At the PBEsol level, MgCdZn4Se6 in P3m1 (-2.25% [1-100] uniaxial strain) shows a mean electron effective mass of 0.10 electron masses.
According to rVV10, C13H12N2O2 in P-1 (P = 1 GPa) (remark: without LO-TO splitting) has a highest zone-center phonon frequency of 3139 cm⁻¹.
According to HLE17, Y3GaO6 in Cmc21 has a calculated band gap of 4.87 eV. Measurements on it find a band gap of 5.49 eV (powder, UV-visible absorption).
According to r2SCAN, sodium hydrogen selenide in P21/m has an elastic Debye temperature of 219.4 K.
At the MACE-MPA-0 (machine-learned potential) level, ZrAg2Ga in Fm-3m shows a bulk modulus of 117 GPa.
At the PBEsol level, Al3GaBP5 in Cm (-2% [001] uniaxial strain) shows a mean electron effective mass of 0.35 electron masses.
At the PBEsol level, Au3TaSe4 in Ima2 shows a density of states within about 0.4 eV of the Fermi level of 0.381 states/eV per atom and an energy relative to the P-43m order of 148.9 meV/atom.
At the PBEsol level, In5BP6 in C2/m (P = 5 GPa) shows a lattice constant a of 19.02 Å, a lattice constant b of 3.695 Å, a lattice constant c of 6.540 Å, a density of 5.908 g/cm³, a mean distance to the nearest neighbour of 2.409 Å and a shortest distance from In to its first shell of neighbours of 2.576 Å.
According to PBEsol, CsRb3Mn2Sb4 in Amm2 has a formation energy of -0.18 eV per atom.
According to r2SCAN, La2CoSiGe in Cm has a lattice constant a of 11.17 Å, a lattice constant b of 4.181 Å, a lattice constant c of 10.98 Å, a density of 6.386 g/cm³, a mean distance to the nearest neighbour of 2.629 Å and a β of the conventional cell of 117.4 °.
At the r2SCAN level, Cs4Au2AsP in Amm2 (-2.4% [100] uniaxial strain, lateral dimensions fixed) shows a calculated band gap of 0.98 eV.
According to HSE06+D3(BJ), CH3SiNO in Pnma (keeping the CH3GeNO lattice) has a calculated band gap of 7.12 eV.
According to HSE06, Sc5Ge3 in P63/mcm (+2.4% uniaxial strain along [1-100], other dimensions held) has a density of states within about 0.4 eV of the Fermi level of 0.432 states/eV per atom, an energy relative to the unstrained cell of 7.458 meV/atom and a uniaxial stress, positive in tension of 4.804 GPa.
At the r2SCAN level, Sc4O in Cmce (shear strain of +2.4% between the [001] and [010] directions) shows a density of states within about 0.2 eV of the Fermi level of 1.576 states/eV per atom, an energy relative to the unstrained cell of 1.220 meV/atom and a shear stress of 0.883 GPa.
According to LDA, Fe2CoPt in P-6m2 has a net magnetic moment of 1.75 μB per atom.
According to r2SCAN, Li8SnSiO8 in Amm2 has a mean electron effective mass of 0.69 electron masses.
At the PBEsol level, molybdenum diphosphide in Cmc21 (P = 12 GPa) shows a calculated band gap of 0.00 eV. Experimentally, MoP2 (orthorhombic Cmc21) at ambient pressure has a band gap of 0 eV (metallic, no gap).
At the r2SCAN level, high-temperature tetragonal La2NiO4 (+4.5% [001] uniaxial strain, lateral dimensions fixed) (remark: not the ground state) shows a net magnetic moment of 0.28 μB per atom.
At the evGW0@r2SCAN level, Rb2Si2Se5 in C2/c ((001) biaxial strain, ε = -3.6%) shows a calculated band gap of 4.31 eV.
At the HSE06 level, LuAu2 in P6/mmm (+3.6% [0001] uniaxial strain) shows a density of states within about 0.2 eV of the Fermi level of 0.488 states/eV per atom and a mean Fermi velocity of 7.278 10⁵ m/s.
At the r2SCAN level, YZnGa2 in P4/nmm (on the lattice of YZnSn2) shows a density of states within about 0.2 eV of the Fermi level of 0.684 states/eV per atom.
According to PET-OMat-S (machine-learned potential), Ba2Ni4Sn3Bi in P-4m2 has a formation energy of -0.34 eV per atom.
According to HSE06, Zr2V4TaMoGe4 in I4mm has a formation energy of -0.61 eV per atom.
At the MS2 level, YScInN3 in Imm2 (+1.5% [001] uniaxial strain, lateral dimensions fixed) shows an energy relative to the unstrained cell of 2.623 meV/atom and a uniaxial stress, positive in tension of 5.036 GPa.